Calculated properties

Q: What does DD-RSH-CAM give for RbCl2 (rubidium chloride) (I4/mmm, No. 139)?
A: The calculated bandgap is 6.61 eV.

Q: What does HSE06 give for CsK2At3(10-10) (P-3m1, No. 164) (9.0 Å thick layer)?
A: The calculated bandgap is 3.11 eV.

Q: What does HISS give for a (0 1 0)-oriented surface of Sc2InN3 (scandium indium nitride) (C2/c, No. 15) (14.4 Å thick layer)?
A: The calculated bandgap is 1.83 eV.

Task: estimate the HSE06 result for Pb2SeTe(1 0 0) (Pmmn, No. 59) (17.7 Å thick layer).
Answer: calculated bandgap 1.04 eV
Experiment gives bulk PbSe0.5Te0.5 (alloy, Fm-3m) a band gap of 0.3 eV (300 K, optical gap).

Task: estimate the HSE06 result for La4TeSe2S5 (P1, No. 1).
Answer: calculated bandgap 1.16 eV

Task: estimate the LDA result for SrAgZn intermetallic (P-62m, No. 189).
Answer: calculated bandgap 0.00 eV

Task: estimate the HSE06 result for Mg2GeO4(1 1 0) (Pbam, No. 55) (8.9 Å thick layer).
Answer: calculated bandgap 3.12 eV
As measured, Mg2GeO4 (spinel, Fd-3m) has an optical gap of 5.1 eV (film, spectroscopic ellipsometry).

Q: What does HSEsol give for Sr4Cu2Al3 intermetallic (C2/m, No. 12)?
A: The calculated bandgap is 0.00 eV.

Q: What does PBEsol give for KLiAg2I4 (potassium lithium silver iodide) (I222, No. 23)?
A: The calculated bandgap is 1.53 eV.

Q: What does HSE12s give for a (1 0 0)-oriented surface of Pd5Zn2Si (palladium zinc silicide) (Pbam, No. 55) (5.4 Å thick layer)?
A: The calculated bandgap is 0.00 eV.

Task: estimate the BEEF-vdW result for a film, in (110) orientation, of Ru4CuAl5 intermetallic (~9 Å slab cut parallel to the {310} planes of the cubic parent structure).
Answer: calculated bandgap 0.00 eV

Q: What does PBE0 give for CaMgP2TeSe5 (P1, No. 1)?
A: The calculated bandgap is 3.32 eV.

Q: What does MS1 give for HfTi3C2N2(1 1 0) (P4mm, No. 99) (10.9 Å thick layer)?
A: The calculated bandgap is 0.00 eV.

Q: What does HSE12s give for RbNa2SbO4(1 0 0) (I-42m, No. 121) (11.9 Å thick layer)?
A: The calculated bandgap is 4.49 eV.

Task: estimate the HSE06 result for Sr4NiPd3Se8 (strontium nickel palladium selenide) (C2/m, No. 12).
Answer: calculated bandgap 1.06 eV

Task: estimate the r²SCAN+D3(BJ) result for a freestanding sheet of AuGaBrI3 (P1, No. 1) (1L).
Answer: calculated bandgap 2.74 eV